Calculated properties

With PBEsol, we obtain for cubic LaTiO3 [Pm-3m] a density of states within about 0.4 eV of the Fermi energy of 0.434 states/eV per atom. With PBE, we obtain for BaSrZrSnO6 [Pmm2, no. 25] (superlattice with 2/2 periodicity) a density ρ of 6.043 g cm⁻³, a nearest-neighbor distance averaged over all atoms of 2.240 Å, a length of lattice vector a of 4.187 Å, a cell length b of 5.902 Å, a lattice parameter c of 11.81 Å and an average distance from Zr to its 6 nearest neighbors of 2.096 Å. With PET-OMAD-S+D3(BJ) (machine-learned potential), we obtain for a sheet of WS2 (two layers, turned 180°, S over S) a bilayer binding energy of 0.616 J/m². Calculations on NbMoS4 [Cm] with r2SCAN+D3(BJ) yield an atomic volume of 18 Å³ per atom. Calculations on chalcopyrite ZnGeAs2 [I-42d] with PBE yield an atomic volume of 23 Å³ per atom. In experiments on ZnGeAs2 (I-42d), the volume is 22.40 Å³/atom (diffraction). With MS2, we obtain for AgPt [P4/mmm, no. 123] (superlattice with 1/1 periodicity) a ħω_p (directional average) of 6.947 eV, an unscreened plasma energy in the basal plane of 7.679 eV, a c-axis Drude plasma frequency of 5.181 eV, a product of resistivity and electron mean free path, averaged over directions of 8.260 10⁻¹⁶ Ω m², a bulk resistivity × MFP, basal plane of 6.724 10⁻¹⁶ Ω m² and a ρλ figure of merit for c-axis transport of 15.21 10⁻¹⁶ Ω m². With LDA, we obtain for Tl2TeCl6 [Fm-3m, no. 225] (remark: doubtful) a direction-averaged hole mass mh (harmonic mean) of 5.822 m_e. With PBE, we obtain for InGaAl2P4 [P-4m2, no. 115] (superlattice with 3/3 periodicity) a density ρ of 3.399 g cm⁻³, a nearest-neighbor distance averaged over all atoms of 2.412 Å, a length of lattice vector a of 3.972 Å, a lattice parameter c of 33.67 Å, an average distance from Ga to its 4 nearest neighbors of 2.407 Å and an average distance from In to its 4 nearest neighbors of 2.544 Å. Calculations on YScO3 [P63/mmc] with PBE yield a formation energy per atom of -3.6 eV per atom. With CHGNet 0.3.0 (machine-learned potential), we obtain for MgZnO2 [P3m1] (4 + 4 superlattice) an atomic volume of 12 Å³ per atom. With r2SCAN+D3(BJ), we obtain for NaAgCl2 [P4/mmm, no. 123] (superlattice with 1/1 periodicity) an atomic volume of 21 Å³ per atom. Calculations on Cd3STeSe [Pmm2, no. 25] (superlattice with 1/1 periodicity) with PET-OMAD-S+D3(BJ) (machine-learned potential) yield a bulk modulus B0 of 54 GPa.